[HSE06@PBE] 2H-WS2, two-dimensional (2D) nanosheet, 4 layers thick: CBM depth below vacuum = 3.72 eV [experiment: WS2 (R3m): electron affinity = 3.62 eV (film, 1 layer, inverse photoemission with UPS)]
[DFT (PBE)] monoclinic ordered Ga0.75Al0.25As (space group Cm), (010) slab, film 8.1 angstroms in thickness: CBM depth below vacuum = 3.84 eV
[DFT-LDA] monoclinic MoSSe (space group Pm), two-dimensional (2D) nanosheet, 1 monolayer (remark: doubtful): CBM depth below vacuum = 4.41 eV
[DFT (PBEsol)] rhombohedral LaAlO3 (space group R-3c), (11-20) slab, film 5.4 angstroms in thickness: CBM depth below vacuum = 2.20 eV
[DFT (PBE)] monoclinic BiSb3SeTe5 (space group Cm), (010) slab, film 4.3 angstroms in thickness: CBM depth below vacuum = 3.53 eV
[DFT (PBEsol)] orthorhombic SnS (space group Pnma), (010) slab, film 6.0 angstroms in thickness: CBM depth below vacuum = 4.27 eV [experiment: SnS (Pnma): electron affinity = 3.65 eV (single crystal, 300 K, XPS and IPES)]
[revPBE] rhombohedral ordered Ga0.5Al0.5Sb (space group R3m), (11-20) slab, film 11.0 angstroms in thickness: CBM depth below vacuum = 3.78 eV
[PBEsol+D3] monoclinic As2Se3 (space group C2/m), two-dimensional (2D) nanosheet, 1 monolayer: CBM depth below vacuum = 4.25 eV
[DFT (PBE)] phenacite-type Ge3N4, (0001) slab, film 6.2 angstroms in thickness: CBM depth below vacuum = 5.12 eV
[DFT (PBEsol)] BaTaSbO6 (space group P312), (11-20) surface, 10.7 Å film: CBM depth below vacuum = 4.66 eV
[PBE+D3(BJ)] AlAs, (110) thin film, ~14 Å thick, outermost As replaced by Sb: CBM depth below vacuum = 4.35 eV
[PBE0@PBE] BaFI, sheet: CBM depth below vacuum = 1.77 eV
[DFT (PBE)] tetragonal SnSe2 (space group I-42d), (110) slab, film 17.8 angstroms in thickness: CBM depth below vacuum = 5.00 eV [experiment: SnSe2 (P-3m1): electron affinity = 5.18 eV (n-type)]
[r2SCAN meta-GGA] orthorhombic Au2O3 (space group Fdd2), (010) slab, film 6.4 angstroms in thickness: CBM depth below vacuum = 6.36 eV
[rSCAN] rhombohedral ordered KCl0.5Br0.5 (space group R-3m), (10-10) slab, film 7.6 angstroms in thickness: CBM depth below vacuum = 2.00 eV
[DFT-LDA] marcasite-type OsP2, (010) slab, film 14.7 angstroms in thickness: CBM depth below vacuum = 5.11 eV
[r²SCAN+D3(BJ)] hexagonal SnSSe (space group P63mc), two-dimensional (2D) nanosheet, 4 layers thick (remark: doubtful): CBM depth below vacuum = 5.96 eV
[DFT (PBE)] tetragonal ordered Ca0.5Sr0.5O2 (space group I422), (100) slab, film 9.7 angstroms in thickness: CBM depth below vacuum = 1.35 eV
[DFT (PBE)] CaPbTe2, (11-20) thin film, roughly 9 Å in thickness, a {110} face of the cubic parent, outermost tellurium substituted with selenium: CBM depth below vacuum = 3.07 eV
[DFT (PBEsol)] Bi2Sb2SeS3Te2, sheet: CBM depth below vacuum = 4.85 eV
[DFT (PBEsol)] monoclinic Na2CuF4 (space group P21/c), (010) slab, film 9.2 angstroms in thickness: CBM depth below vacuum = 4.33 eV
[PBE+D3(BJ)] orthorhombic Si2CGe (space group Pmn21), (100) slab, film 8.5 angstroms in thickness: CBM depth below vacuum = 4.43 eV
[MS2] B1 LiCl, (110) slab, film 5.4 angstroms in thickness: CBM depth below vacuum = 1.46 eV
[DFT (PBEsol)] orthorhombic ordered Sn0.5Ge0.5N (space group Ima2), (010) slab, film 7.7 angstroms in thickness: CBM depth below vacuum = 3.50 eV
[DFT (PBEsol)] tetragonal ordered Sr0.5Ca0.5TiO3 (space group I-42m), (100) slab, film 10.8 angstroms in thickness: CBM depth below vacuum = 3.69 eV
[DFT (PBE)] TiO2-II (space group Pbcn), (100) surface, 6.9 Å film: CBM depth below vacuum = 5.30 eV [experiment: TiO2 (phase not stated): electron affinity = 3.9 eV]
[DFT (PBE)] SrCd2P2, (0001) film, about 15 Å thick (on the ordered crystal's own axes), with Pb for the outermost Cd: CBM depth below vacuum = 3.10 eV
[DFT-LDA] cubic GeTe, (100) slab, film 18.0 angstroms in thickness: CBM depth below vacuum = 4.05 eV [experiment: GeTe (R3m): electron affinity = 4.2 eV (2e+20 carriers per cm³, from Al-Al2O3-GeTe junction, tunnelling)]
[rev-vdW-DF2] trigonal GeSiCSn (space group P3m1), (11-20) slab, film 7.4 angstroms in thickness: CBM depth below vacuum = 4.47 eV
[DFT-LDA] orthorhombic ordered Ge0.25Si0.75 (space group Pmc21), (010) slab, H-capped slab of thickness 6.7 Å: CBM depth below vacuum = 3.73 eV
[DFT (PBEsol)] InAl2As2Sb (space group Imm2), (010) surface, 8.5 Å film: CBM depth below vacuum = 4.20 eV
[HSE06@PBE] trigonal Ca2NH (space group P-3m1), (10-10) slab, film 12.0 angstroms in thickness: CBM depth below vacuum = 1.29 eV